Simulation summary

Within LDA, a (010) slab of TiSi2-type TiGe2 (thickness t = 8.5 Å) is found to have a workfunction of 4.67 eV.

Within PBE+D3(BJ), a P dopant on a Se site (site 1 of 4) in MoW2NbSe8 (Imm2, No. 44) (6.25% P doping) is found to have an a-axis lattice constant of 3.314 Å, a lattice parameter b of 24.95 Å, a c of 5.745 Å, an average bond length at the dopant site (3 nearest neighbors) of 2.420 Å and a relative variation of the volume per atom of -1.268 %.

Within GGA-PBEsol, a (110) slab of half-Heusler FeNbSb (thickness t = 10.4 Å) is found to have a workfunction of 4.18 eV.

A (11-20) slab of In5NAs4 (R3m, No. 160) (thickness t = 4.2 Å) was studied in LDA, where its CBM depth below vacuum equals 4.01 eV.

Within LDA, Si (C2/m, No. 12) is found to have a calculated HOMO-LUMO gap of 0.176 eV.

The (100) surface of D023 ZrAl3 (I4/mmm) (10.0 Å film) was studied in r²SCAN, where its surface energy σ equals 1.82 J/m².

A neutral O monovacancy (next to 3 In and 1 Zn) in ZnGaInO4 (R3m, No. 160) (28-atom cell, chemical potentials of the pure elements) was studied in GGA-PBE (remark: doubtful: it includes the strain energy of another functional's geometry), where its formation enthalpy equals 3.73 eV.

A film with its surfaces parallel to the (100) planes of TiO2 (approximately 9 Å thick) was studied in HSE06, where its calculated Eg (direct) equals 3.910 eV.

Within GGA-PBEsol, the (001) surface of CaBi2 (Cmcm) (9.1 Å film) (remark: doubtful) is found to have an electronic DOS in a window of about ±0.2 eV centered on the Fermi energy of 0.466 states/eV per atom.

A (11-20) slab of ordered Ga0.5Al1.5O3 (R-3, No. 148) (thickness t = 9.8 Å) was studied in WC, where its CBM depth below vacuum equals 4.37 eV.

Within PET-OMat-S (machine-learned potential), alpha-Sn is found to have a longitudinal sound velocity vl (polycrystalline) of 3.271 km/s, a transverse acoustic velocity vT in polycrystalline form of 1.812 km/s and an elastic Debye temperature θD of 180.6 K. Experiment gives it a Debye temperature of 210 K (gray, calorimetric, low-temperature limit). Experiment gives Sn (I41/amd) a longitudinal speed of sound of 3320 m/s (298 K, rolled) and a transverse speed of sound of 1.67 km/s (298 K).

Within GGA-PBE, a (001) slab of orthorhombic Ni2Ge (thickness t = 7.3 Å) is found to have a workfunction of 4.56 eV.

Within LDA, a (11-20) slab of InCdScO4 (R3m, No. 160) (thickness t = 8.5 Å) is found to have a surface energy σ of 1.21 J/m².

A 2D sheet of CuSnO2 (P4mm, No. 99) (number of layers: 4) was studied in PBE+D3(BJ), where its nearest-neighbor distance averaged over all atoms equals 2.025 Å, its out-of-plane distance between the outermost atoms equals 14.51 Å and its average interlayer spacing equals 4.320 Å.

The (11-20) surface of SnGe (P3m1) (6.5 Å film, hydrogen-capped) was studied in GGA-PBE, where its valence band maximum below the vacuum level equals 4.62 eV.

Within HSE06@PBE, a (11-20) slab of rhombohedral NbLiO3 (R3c, No. 161) (thickness t = 10.3 Å) is found to have a valence band maximum below the vacuum level of 8.14 eV.

A (100) slab of BiSbSe3 (Pnma, No. 62) (thickness t = 5.8 Å) was studied in r²SCAN, where its valence band maximum below the vacuum level equals 5.60 eV.

The (11-20) surface of Ga3PAs2 (P3m1) (7.9 Å film) was studied in GGA-PBE, where its valence band maximum below the vacuum level equals 4.97 eV.

Within GGA-PBE, GaInCdSe4 (I-4, No. 82) is found to have a transverse acoustic velocity vT in polycrystalline form of 1.797 km/s and an elastic Debye temperature θD of 194.7 K.

B2 FeCo (Pm-3m, No. 221) was studied in MS2, where its total magnetic moment per atom equals 2.35 Bohr magnetons per atom. Experimentally, it has a saturation moment per atom of 2.35 μB (CuZn type, 0 K, ordered state).

Within GGA-PBEsol, a (10-10) slab of PtScMgSi (P63mc, No. 186) (thickness t = 3.7 Å) is found to have a nearest-neighbor distance averaged over all atoms of 2.453 Å, a film thickness measured between the outermost atomic centers of 2.882 Å and a smallest interatomic separation of 2.320 Å.

A (110) slab of γ-CuTi (P4/nmm, No. 129) (thickness t = 6.6 Å) was studied in EAM (force field), where its surface energy σ equals 1.51 J/m².

The (001) surface of AgO (I41/a) (11.5 Å film) was studied in LAK, where its calculated band gap Eg equals 0.43 eV. In the lab, bulk AgO (P21/c) shows a band gap of 1.0 eV (lower end of a quoted experimental range).

A (110) slab of CoFeTaSc (P4mm, No. 99) (thickness t = 8.7 Å) was studied in LDA, where its total magnetic moment per atom equals 0.00 Bohr magnetons per atom.

Fe5CoRhPd3 (P4mm) was studied in GGA-PBEsol, where its electronic DOS in a window of about ±0.4 eV centered on the Fermi energy equals 0.988 states/eV per atom, its spin polarisation of the electronic states near the Fermi level equals -45.89 % and its max. atomic spin moment ms equals 3.008 μ_B.

fcc Ca was studied in LDA, where its Poisson's ratio from the Hill-averaged bulk and shear moduli equals 0.311, its longitudinal sound velocity vl (polycrystalline) equals 4.527 km/s, its transverse acoustic velocity vT in polycrystalline form equals 2.369 km/s and its elastic Debye temperature θD equals 235.4 K. Experimentally, Ca (Fm-3m) has a Poisson's ratio of 0.31 (348 K), a longitudinal speed of sound of 4.39 km/s, a transverse speed of sound of 2.49 km/s and a Debye temperature of 230 K (fcc, low-temperature value).

A 2D sheet of ordered In0.5Ga0.5S (R3m, No. 160) (1L) was studied in PBE+D3(BJ), where its formation energy equals -0.56 eV atom⁻¹.

Within LDA, a (001) slab of Cu2Pt (P21/m, No. 11) (thickness t = 12.8 Å) is found to have an electronic DOS in a window of about ±0.2 eV centered on the Fermi energy of 0.460 states/eV per atom.

A (010) slab of Al3CuTi2 (Cm, No. 8) (thickness t = 7.7 Å) was studied in r²SCAN, where its electronic DOS in a window of about ±0.2 eV centered on the Fermi energy equals 0.881 states/eV per atom.

Within GGA-PBEsol, a Bi dopant on a Se site (next to 1 Sn and 2 Ti) in a sheet of SnTiSe4 (4.17% Bi doping) is found to have an out-of-plane distance between the outermost atoms of 3.682 Å, an average bond length at the dopant site (3 nearest neighbors) of 2.888 Å and a per-atom area change ΔA/A0 of 2.018 %.

A 2D sheet of InYSSe2 (R3m, No. 160) (number of layers: 2) was studied in LDA (remark: doubtful), where its valence band maximum below the vacuum level equals 7.09 eV.

Within r²SCAN, GaAl3Cd2Se8 (C2, No. 5) is found to have a density of 4.587 g/cc, a nearest-neighbor distance averaged over all atoms of 2.438 Å, an a-axis lattice constant of 8.236 Å, a lattice parameter b of 10.75 Å, a c of 8.237 Å and a cell angle beta (conventional cell) of 90.00 deg.